Compound, Symmetry, Case, Functional, Remark, Result, expt.
HgZn₃S₃Se, "R3m, #160", -, SOGGA, -, volume 21.2 Å³/atom, -
AlBNP, "Pmc2₁, #26", ε_biax = +1.5% in the (100) plane, PBEsol, -, volume 11.8 Å³/atom, -
Cs₃Au₂I, "Immm, #71", -1% strain applied along the [001] axis, MN12-SX, -, calculated band gap 2.78 eV, -
CuIn₅, "P4/mmm, #123", lattice fixed to that of AuIn₅, PBEsol, -, mean distance to the nearest neighbour 3.049 Å; mean distance from the Cu site to its 12 nearest neighbours 2.980 Å, -
Ni₂AgGa, "I4/mmm, #139", -, PBEsol+DMFT, -, largest lasting moment of a d shell in the paramagnet 0.048 μB; largest instantaneous moment of a d shell 0.978 μB; mass enhancement of the quasiparticles 1.388, -
WSn₂, "I4/mcm, #140", -, PBEsol, doubtful, "Drude plasma energy (along c) 3.101 eV; resistivity times mean free path, ρλ (along c) 23.80 10⁻¹⁶ Ω m²", -
HfZrSe₂Te₂, "C2/m, #12", ε_biax = -1.6% in the (100) plane, rev-vdW-DF2, -, density of states within about 0.2 eV of the Fermi level 0.175 states/eV per atom, -
Zn₃ScAlS₆, "R3m, #160", -, rVV10, doubtful: the gap is so narrow that the bands may be inverted, hole mass (harmonic mean over directions) 0.784 m_e, -
Cs₃RbAs₄H₄, "P1, #1", -, PBEsol, doubtful: it relaxed to a cell whose proportions differ from the given one's by over 8%, longitudinal speed of sound in a polycrystal 2.238 km/s; transverse speed of sound in a polycrystal 1.270 km/s; elastic Debye temperature 140.4 K, -
Sc₅Al₃N₈, "P4mm, #99", -, r2SCAN, -, calculated band gap 0.63 eV, -
Cs₂GeCl₂I₂, "I4/mmm, #139", -, TPSS, -, hole mass (harmonic mean over directions) 0.422 m_e, -
SnPbSi₂O₈, "C2/m, #12", -, r2SCAN, -, transverse speed of sound in a polycrystal 4.134 km/s; elastic Debye temperature 631.0 K, -
Ga₂AlAs₃, "P3m1, #156", ε_biax = +2.4% in the (0001) plane, DD-PBE0, -, calculated band gap 0.84 eV, -
Mg4Pd3AuAl2, C2, -, r2SCAN, -, volume 17.7 Å³/atom, -
Hf₂TiSe₃S₃, "P1, #1", -, r²SCAN+D3(BJ), without LO-TO splitting, highest zone-center phonon frequency 321 cm-1, -
BN, F-43m, +1.6% biaxial strain in the (110) plane, PET-MAD-S 1.6 (machine-learned potential), -, volume 6.0 Å³/atom, unstrained BN (F-43m): volume = 5.91 Å³/atom (diffraction)